DFT results

crystal; symmetry; system; lab value; functional; remark; result
orthorhombic CoFeNiPt; Pmmm; +4.5% shear strain between [010] and [100]; -; WC; -; calculated band gap 0.00 eV
orthorhombic CNTa2; Imm2; Imm2 order with 62% unlike pairs; -; DFT (PBEsol); -; "lattice constant a 2.976 Å; lattice constant b 11.42 Å; cell parameter along the c axis 5.146 Å; density ρ 14.73 g/cc; average nearest-neighbor distance 2.227 Å"
LaScSi2O7; C2; +0.8% biaxial strain in the (010) plane; -; DFT (r2SCAN); -; "hole effective mass m_h* harmonically averaged over directions 2.515 mₑ; energy relative to the unstrained structure 1.156 meV/atom; mean in-plane stress (negative in compression) 2.018 GPa"
tetragonal AlLaO3; I4/mcm; -; AlLaO3 (Pm-3m): volume 11.11 Å³/atom (diffraction); PET-MAD-S 1.6+D3(BJ) (machine-learned potential); -; mean atomic volume 10.7 Å³ per atom
hexagonal NZr; P6_3/mmc; -0.5% biaxial strain in the (11-20) plane; unstrained NZr (Fm-3m): volume 11.99 Å³/atom (diffraction); PET-MAD-S 1.6 (machine-learned potential); -; mean atomic volume 11.9 Å³ per atom
trigonal CsO8P2Sb; P-3; +0.8% uniaxial strain along [0001]; -; optB88-vdW; -; "hole effective mass m_h* harmonically averaged over directions 2.534 mₑ; energy relative to the unstrained structure 0.199 meV/atom; uniaxial stress σ (positive in tension) 0.480 GPa"
SnPt3S4Se4; P2/m; -; -; rVV10; -; lowest optical-branch frequency at the BZ center (negative for an imaginary mode) 29.70 cm-1
hexagonal F9KMn3Rb2; P6_3/mmc; -; -; PBE+U; -; formation enthalpy -3.01 eV/atom
tetragonal Ge3PtSe3Te; P4/mmm; -1% uniaxial strain along [110]; -; DFT (r2SCAN); -; calculated band gap 0.00 eV
α-cristobalite GeO2; P41212; -1% biaxial strain in the (001) plane; -; DFT (PBE); -; "energy relative to the unstrained structure 0.601 meV/atom; mean in-plane stress (negative in compression) -0.432 GPa"
Hg3ZnTe4; P-4m2; +2.4% biaxial strain in the (001) plane, other dimensions held; -; Stillinger-Weber (force field); without LO-TO splitting; maximum zone-center phonon frequency (no LO-TO splitting) 246 cm-1
Al2SSe; -; two-dimensional (2D) nanosheet; -; PBE+D3(BJ); -; ionisation energy 5.94 eV
orthorhombic Al4As2PSb; Pmm2; -; -; DFT (PBEsol); without LO-TO splitting; maximum zone-center phonon frequency (no LO-TO splitting) 413 cm-1
hexagonal Ge3Si; P6_3mc; -; -; RPBE; -; calculated band gap 0.35 eV
Y3Sc2In3N8; Cm; +1% biaxial strain in the (010) plane; -; PET-OMAD-S (machine-learned potential); -; "energy relative to the unstrained structure 2.674 meV/atom; mean in-plane stress (negative in compression) 3.351 GPa"
tetragonal Fe2NiPd; P4/mmm; +3% biaxial strain in the (001) plane, other dimensions held; -; MACE-MPA-0 (machine-learned potential); -; "energy relative to the unstrained structure 21.59 meV/atom; mean in-plane stress (negative in compression) 8.700 GPa"